DFT results

Task: estimate the r2SCAN result for Sn2InAgS6 [I41/amd].
Answer: E_f -0.53 eV per atom

Q: What does r2SCAN give for In2SnS4 [P3m1]?
A: The E_f is -0.61 eV per atom.

Q: What does r2SCAN give for Bi2EuS4 [R-3m] (remark: the magnetic order is undecided)?
A: The total magnetic moment per atom is 1.00 μB per atom.

Q: What does r2SCAN give for Ge2SiO6 [P42/mnm]?
A: The average volume per atom is 8.8 Å^3/atom.

Q: What does r²SCAN+U give for TiVO4 [Pc]?
A: The E_f is -2.76 eV per atom.

Task: estimate the r2SCAN result for BeIrGe [Pnma].
Answer: E_f -0.37 eV per atom

Q: What does r²SCAN+U give for Ba2MnSiO6 [P21/m]?
A: The crystallographic density D_x is 5.24 g/cm³ and the energy relative to competing phases is 53 meV/atom.

Q: What does r2SCAN give for Na3MgMnO5 [Cm]?
A: The E_f is -1.86 eV per atom.

Task: estimate the PBE result for Ag2Mn3F12 [C2].
Answer: total magnetic moment per atom 0.65 μB per atom

Q: What does r²SCAN+rVV10 give for CrCs2I4 [Cmce] (remark: the magnetic order is undecided)?
A: The total magnetic moment per atom is 0.57 μB per atom.

Task: estimate the HSE06 result for SiAs2S5 [P-421m].
Answer: computed E_g^dir 3.25 eV

Q: What does r2SCAN give for In3Ir [Pnma]?
A: The crystallographic density D_x is 10.66 g/cm³, the energy relative to competing phases is -39 meV/atom, the cohesive energy E_c is 3.85 eV per atom and the N(E_F) is 0.37 per eV per atom.

Task: estimate the r2SCAN result for triclinic RuP4.
Answer: crystallographic density D_x 4.79 g/cm³, energy relative to competing phases -45 meV/atom and cohesive energy E_c 4.50 eV per atom
Measurements on it find a density of 4.84 g/cm³ (h (triclinic), 298 K, X-ray density).

Task: estimate the PBE result for scheelite LuPO4.
Answer: E_f -2.87 eV per atom
Experimentally, LuPO4 (I41/amd) has a formation enthalpy of -1956 kJ/mol (powder, 298.15 K, oxide-melt solution calorimetry).

Task: estimate the HSE06 result for ordered AgBr0.5Cl0.5 [P3m1].
Answer: computed E_g^dir 2.56 eV, crystallographic density D_x 4.66 g/cm³ and energy relative to competing phases 3 meV/atom

Task: estimate the r2SCAN result for Ca2BC2 [I4/mmm].
Answer: largest site-resolved magnetic moment 0.03 μB, magnetisation μ_0M 0.03 T and magnitude of the spin polarization at the Fermi level 26 %